DFT results

tetragonal K<sub>4</sub>Mg<sub>3</sub>H<sub>10</sub> (space group I4/mmm)
functional: r²SCAN
formation energy per atom: -0.36 eV/atom

Hf6FeGa2 (space group P-62m)
functional: r²SCAN
K<sub>0</sub>: 119 GPa

beta-WB (space group Cmcm)
functional: r²SCAN
atomic volume: 10.3 Å3/atom
experiment: WB (I41/amd): volume = 10.27 Å³/atom (diffraction)

tetragonal ordered Ba<sub>0.8</sub>Sr<sub>0.2</sub>O (space group I4/m)
functional: r²SCAN
formation energy per atom: -2.79 eV/atom

Cu2MgO3 (space group Pmmn), compare: mixture
functional: RPBE against the same mixture relaxed again
E<sub>RPBE</sub>(compound) − E<sub>RPBE</sub>(competing-phase mixture): 41 meV per atom

triclinic ZrWO<sub>4</sub> (space group P-1)
functional: r²SCAN
net magnetic moment μ: 0.00 Bohr magnetons per atom

murdochite-type Ni<sub>6</sub>MnO<sub>8</sub>
functional: HSE
remark: the magnetic order is undecided
largest atomic magnetic moment: 2.65 μB
μ_0M_s: 0.24 T
energy of the lowest non-ferromagnetic order relative to the ferromagnetic state: -89 meV per magnetic atom

Nb3Al3C (space group Fd-3m)
functional: r²SCAN
shear modulus: 120 GPa
Young's modulus E: 297 GPa

rhombohedral Mg<sub>5</sub>Ta<sub>3</sub>N<sub>8</sub> (space group R-3m)
functional: PBEsol+DMFT at 600 K
magnetic-ion character at the poorer band edge in DMFT, set to 0 if gapless or if a wide band determines the gap: 0.00 %

orthorhombic ordered Sr<sub>0.5</sub>Ca<sub>0.5</sub>TiO<sub>3</sub> (space group Cmcm), (110) facet
functional: r²SCAN
surface energy per unit area: 1.22 J m⁻²

AuSc3O6 (space group P-1)
functional: r²SCAN
shear modulus: 80 GPa
Young's modulus E: 210 GPa

orthorhombic Sr<sub>3</sub>GeO (space group Pnma)
functional: r2SCAN+rVV10
formation energy per atom: -1.64 eV/atom

tetragonal CaWO<sub>4</sub>
functional: r²SCAN
formation energy per atom: -2.88 eV/atom
experiment: formation enthalpy = -1684 kJ/mol (scheelite, 298 K)

rhombohedral CuAl<sub>2</sub>Cr<sub>3</sub>S<sub>8</sub> (space group R3m)
functional: HSE
theoretical bandgap energy: 2.08 eV

monoclinic C<sub>12</sub>TeF<sub>10</sub> (space group P2<sub>1</sub>), (20-1) facet
functional: r2SCAN+D4
remark: perhaps lowered by a distortion
surface energy per unit area: 0.11 J m⁻²

orthorhombic Ba<sub>3</sub>Al<sub>2</sub>P<sub>4</sub> (space group Pnma)
functional: r²SCAN
net magnetic moment μ: 0.00 Bohr magnetons per atom